Simulation summary

monoclinic ZnSiO3 (zinc metasilicate) (C2/m, #12) by PBEsol+D3(BJ) (remark: doubtful: it includes the strain energy of another functional's geometry) => E_form -2.18 eV atom⁻¹ [measured: ZnSiO3 (phase not stated): formation enthalpy -1260 kJ/mol, or -2.612 eV/atom (298 K)]
3R-MoSe2 (R3m) by DFT-LDA => E_form -0.69 eV atom⁻¹ [measured: MoSe2 (P63/mmc): formation enthalpy -234.4 kJ/mol (298 K, fluorine combustion calorimetry)]
paraguanajuatite (bismuth(III) selenide) by r2SCAN+D3(BJ) (remark: doubtful: it includes the strain energy of another functional's geometry) => E_form -0.44 eV atom⁻¹ [measured: formation enthalpy -140.2 kJ/mol]
tetragonal SrAuSi3 (I4mm, #107) by MACE-MPA-0 (machine-learned potential) => E_form -0.37 eV atom⁻¹
trigonal Mg2CdAg3 (P-3m1, #164) by GGA-PBEsol (remark: doubtful: it includes the strain energy of another functional's geometry) => E_form -0.20 eV atom⁻¹
monoclinic Sn3GeSi2N8 (Pm, #6) by MACE-MPA-0+D3(BJ) (machine-learned potential) => E_form -0.34 eV atom⁻¹
Si5GeN8 (I-4) by MACE-MPA-0 (machine-learned potential) => E_form -0.87 eV atom⁻¹
hexagonal WRuSi (P-62m, #189) by r2SCAN meta-GGA (remark: doubtful: it includes the strain energy of another functional's geometry) => E_form -0.22 eV atom⁻¹
orthorhombic WMoC2 (Imm2, #44) by GGA-PBE => E_form -0.21 eV atom⁻¹
2H-tin(IV) sulfide (P-3m1, #164), 2D sheet, 1 layer by PBE+D3(BJ) => E_form -0.46 eV atom⁻¹
monoclinic Co2GeSi (P2_1, #4) by PET-OMat-S (machine-learned potential) => E_form -0.38 eV atom⁻¹
rhombohedral Sb2SeTe2 (R3m, #160), 2D sheet, 1 layer by PBE+D3(BJ) => E_form -0.07 eV atom⁻¹
LaYO2I2 (Imma) by r2SCAN+rVV10 => E_form -3.20 eV atom⁻¹
trigonal IrCuAl3 (P3m1, #156) by GGA-PBE => E_form -0.59 eV atom⁻¹
SrSiN2 (Cmce) by PET-MAD-S 1.6 (machine-learned potential) => E_form -1.42 eV atom⁻¹
CuSnAs2 (I-42d) by MACE-MPA-0 (machine-learned potential) => E_form -0.03 eV atom⁻¹
Li2TaNbO6 (R3) by GGA-PBEsol (remark: doubtful: it includes the strain energy of another functional's geometry) => E_form -2.68 eV atom⁻¹
monoclinic ScInCd2Al2O8 (Pm, #6) by GGA-PBE => E_form -2.19 eV atom⁻¹
In4Te2SeS (Pm), sheet, 1 layer by revPBE+D3(BJ) (remark: doubtful: it includes the strain energy of another functional's geometry) => E_form -0.29 eV atom⁻¹
hexagonal TiNiGa (P-62m, #189) by r2SCAN meta-GGA (remark: doubtful: it includes the strain energy of another functional's geometry) => E_form -0.58 eV atom⁻¹
β-strontium disilicide by PBE+D3 (remark: doubtful: it includes the strain energy of another functional's geometry) => E_form -0.35 eV atom⁻¹ [measured: formation enthalpy -120.9 kJ/mol (298 K, Knudsen effusion mass spectrometry and weight loss)]
orthorhombic NaLiMn2O4 (Pmm2, #25) by GGA-PBEsol => E_form -1.78 eV atom⁻¹
orthorhombic AlNbO4 (aluminium niobate) (Cmmm, #65) by GGA-PBE => E_form -2.78 eV atom⁻¹
monoclinic CaAsP2 (C2/m, #12) by GGA-PBEsol => E_form -0.61 eV atom⁻¹